First-principles data

| Formula | Space group | Method | Remark | Result | observed |
|---|---|---|---|---|---|
| zinc-blende CdS | F-43m | r²SCAN | - | atomic volume 25.5 Å3/atom | volume = 24.81 Å³/atom (diffraction) |
| La2AuCuGe2 | P-6m2 | PET-OMat-S (machine-learned potential) | - | bulk modulus 75 GPa | - |
| cubic Hf1 Si7 | Fm$\bar{3}$m | OFR2 | - | ΔH$_{f}$ 0.30 eV per atom | - |
| orthorhombic Cd4 S1 Se2 Te1 | Amm2 | DFT-LDA | - | atomic volume 28.1 Å3/atom | - |
| inverse perovskite Ti$_{3}$InN | - | r²SCAN | - | atomic volume 14.6 Å3/atom | - |
| ScRhPt2 | P4/mmm | HSE | - | average DOS within approximately ±0.2 eV of the Fermi level 0.598 states/eV per atom; mean magnitude of the group velocity on the Fermi surface 5.646 10⁵ m/s; arithmetic mean of the Voigt and Reuss shear moduli 113.0 GPa; Hill-averaged Young's modulus 289.1 GPa; elastic constant C$_{11}$ 328.2 GPa; elastic constant C$_{12}$ 164.1 GPa | - |
| cubic Nb3 Rh1 | Pm$\bar{3}$n | r²SCAN | - | average DOS within approximately ±0.2 eV of the Fermi level 0.657 states/eV per atom; arithmetic mean of the Voigt and Reuss shear moduli 93.66 GPa; Hill-averaged Young's modulus 245.3 GPa; elastic constant C$_{11}$ 400.6 GPa; elastic constant C$_{12}$ 121.5 GPa; elastic constant C$_{44}$ 71.35 GPa | - |
| orthorhombic Al1 As1 O1 Zn1 | Pca2$_{1}$ | PBEsol+D3 | doubtful: it includes the strain energy of another functional's geometry | ΔH$_{f}$ -1.00 eV per atom | - |
| cubic Cr1 Ga1 Ru2 | Fm$\bar{3}$m | r²SCAN-L | - | net magnetic moment μ 0.31 μB/atom | - |
| cubic As4 Li4 Mg3 Zn1 | P$\bar{4}$3m | GGA-PBEsol | - | CBM effective mass 0.31 m_0 | - |
| tetragonal Ba1 La1 Sr2 | P4/mmm | r²SCAN | - | Debye temperature derived from elastic moduli 126.0 K | - |
| monoclinic In2 S1 Se2 | Cm | r²SCAN | - | directionally averaged hole effective mass (harmonic mean) 0.993 m_0 | - |